Mg8C8GeN15 (P1), middle pair; TM (remark: doubtful: it includes the strain energy of another functional's geometry); defect–defect interaction energy (negative if attractive): -2.441 eV
NbTa2N3 (Amm2), O_N (next to 6 Ta), 6.67% O; r2SCAN; N(E) within ~0.4 eV of EF: 0.089 states/eV per atom
Hf4Mn2Ir4NiPtAl4 (I-42m); HSE06; average volume per atom: 15.0 A^3/atom
GaCu4Pd7(10-10) slab (P-3m1), 3.7 Å film; HISS; calculated VBM–CBM gap: 0.00 eV
NpLi3O4 (Fmmm); SCAN+rVV10; maximum site-projected spin moment: 2.106 Bohr magnetons
BaCaZn, (100) film, about 14 Å thick (on the ordered crystal's own axes), with Cd for the outermost Ca; LDA; N(E) within ~0.2 eV of EF: 0.898 states/eV per atom
NiV2O6 (C2/c), (001) surface, 5.3 Å film; PBEsol; total magnetic moment per atom: 0.22 μ_B/atom
MnFr2Cl4 (I4/mmm); TASK; maximum site-projected spin moment: 4.629 Bohr magnetons
YCu2Zn (Pnma), (100) surface, 6.8 Å film; PBEsol; vacuum work function: 4.27 eV
rock-salt CaSe; HSEsol; calculated VBM–CBM gap: 2.86 eV; vs observed: band gap 3.85 eV
GaNi2Ca (P6_3/mmc); revTPSS; N(E) within ~0.4 eV of EF: 0.617 states/eV per atom
Al16Ir7Ti6 (Fm-3m); PBEsol; enthalpy of formation: -0.75 eV/atom
CeSF (P4/nmm); PBEsol; average volume per atom: 17.4 A^3/atom; vs observed: volume 18.58 Å³/atom (diffraction)
Ta3IrRh2 (P4/mmm); r2SCAN; lattice parameter along the a axis: 2.862 Å; c lattice constant: 11.49 Å
Sc4Au3Ge (R-3m), neutral Au vacancy (next to 6 Au and 8 Sc), 32-atom cell; r2SCAN (remark: doubtful: the average over energy may be far from the value at the Fermi level itself, and can even change the other way); N(E) within ~0.4 eV of EF: 0.742 states/eV per atom
MgCrGaS4 (Imma), Sb substituting for S (next to 1 Cr, 2 Ga and 1 Mg), 1 in 16; N12 (remark: doubtful: it includes the strain energy of another functional's geometry); substitution energy E_sub: 2.78 eV